Computed values

HSE06 run on monoclinic TlSiH₂Cl (P2₁/m, No. 11) finished: calculated direct band gap = 3.39 eV
linear response in PBEsol run on trigonal Ba₃Au (P3̄m1, No. 164) finished: electron-phonon coupling constant = 0.40
HSE06 run on tetragonal TbZnSbO (P4/nmm, No. 129) (remark: 4f levels left out) finished: calculated direct band gap = 1.10 eV
PBEsol, of the electrons alone, at long wavelengths run on rhombohedral Ca₂MgWO₆ (R3, No. 146) finished: n = 2.101, birefringence δ = 0.017
r2SCAN run on InS (C2/m) finished: electron effective mass in the lightest direction = 0.22 m_e, electron effective mass in the heaviest direction = 0.94 m_e, m*_DOS,e = 0.70 m_e, splitting between the lowest and next conduction bands at the conduction band minimum = 0.63 eV, minimum interband spacing to the next-higher band over near-edge electron states = 0.17 eV, effective hole mass mh* along the direction of smallest mass = 0.32 m_e [measured: InS (orthorhombic, Pnnm): electron mass = 0.4 m_e]
r2SCAN run on LaHSe (P63/mmc) finished: density = 6.12 g/cm³, formation energy with respect to competing phases = -101 meV atom⁻¹, cohesive energy = 4.69 eV atom⁻¹
HSE06 run on rhombohedral TlBO₃ (R3̄c, No. 167) finished: atomic volume = 11.4 Å³/atom
r2SCAN run on LiPtZnSb (F-43m) finished: magnetic moment = 0.00 μ_B/atom
r2SCAN+rVV10 run on monoclinic NbCl₅ (C2/m, No. 12) finished: formation energy = -1.58 eV atom⁻¹ [measured: NbCl5 (monoclinic, C2/m): formation enthalpy = -797 kJ/mol (298 K)]
r2SCAN+rVV10 run on orthorhombic Ca₇Tl₂N₂Te (Cmmm, No. 65) finished: majority-minus-minority spin polarisation of the current = 0.0 %, rms electron velocity at the Fermi level = 3.22 10⁵ m/s, smallest principal value of the plasma frequency tensor = 1.04 eV, product of bulk resistivity and electron mean free path = 124.6 10⁻¹⁶ Ω m², (ρλ)_min (best transport axis) = 104.3 10⁻¹⁶ Ω m², highest ρλ among the transport axes = 200.6 10⁻¹⁶ Ω m²
r2SCAN+rVV10 run on 1T-ZrS₂ finished: low-frequency dielectric constant = 30.0 [measured: static permittivity = 34.5 (CdI2 type, in the basal plane, 298 K, infrared reflectance)]
r2SCAN run on triclinic Ga₂Si₄O₁₁ (P1, No. 1) finished: electronic part of the relative permittivity (εel) = 2.44, wavenumber of the lowest optical phonon at the Γ point = 79 1/cm, wavenumber of the highest vibrational mode at the Brillouin zone center with TO–LO splitting = 1263 1/cm
time-dependent LDA run on LiP3S2 (P21/m) finished: energy loss at the strongest EEL peak by time-dependent density functional theory = 18.8 eV
r2SCAN run on Mo3P5 (P-6m2) finished: magnetic moment = 0.00 μ_B/atom
r2SCAN with independent particles and HSE06's gap run on rhombohedral CsTaF₆ (R3̄, No. 148), gap: HSE06, wavelength: 589, thickness: 500 finished: ε∞ (IPA) = 2.23
r2SCAN run on tetragonal Mo₂IrB₂ (P4/mbm, No. 127) finished: width of the spectral range with hyperbolic behavior = 0.00 eV, CIELAB chroma C*ab = 2, CIE L* = 79, CIE a* = 0.00, color coordinate b* = -2, smallest principal value of ħω_p = 2.65 eV
r2SCAN run on trigonal BCN (P3m1, No. 156) finished: density = 3.49 g/cm³, formation energy with respect to competing phases = 216 meV atom⁻¹, cohesive energy = 6.90 eV atom⁻¹ [measured: BCN (hexagonal): density = 2.257 g/cm³ (powder, X-ray density, sample 1 of 3, X-ray diffraction)]
HSE06 run on tetragonal SrAl₂Te₄ (I422, No. 97) finished: calculated direct band gap = 2.32 eV
r2SCAN run on rhombohedral CuTiS₂ (R3m, No. 160) (remark: the magnetic order is undecided) finished: magnetic moment = 0.06 μ_B/atom
DD-r2SCANH with spin-orbit coupling run on defect chalcopyrite HgGa₂S₄ (I4̄, No. 82) finished: calculated VBM–CBM gap = 3.01 eV [measured: band gap = 2.84 eV (single crystal, photoelectric measurements)]
r2SCAN run on tetragonal YPt₂Si₂ (P4/nmm, No. 129) finished: formation energy = -1.17 eV atom⁻¹
r2SCAN with independent particles and G0W0's gap, at long wavelengths run on trigonal LiTaMoO₆ (P31c, No. 159), gap: G0W0, wavelength: 285, thickness: 500 finished: zero-frequency IPA refractive index n(0) = 2.42, long-wavelength birefringence in the independent-particle approximation = 0.001
r2SCAN run on hexagonal RaBe₂O₃ (P6̄2m, No. 189) finished: density = 5.63 g/cm³, cohesive energy = 5.80 eV atom⁻¹
HSE06 run on orthorhombic SrCaPb (Pnma, No. 62) finished: atomic volume = 36.0 Å³/atom [measured: volume = 35.84 Å³/atom (diffraction)]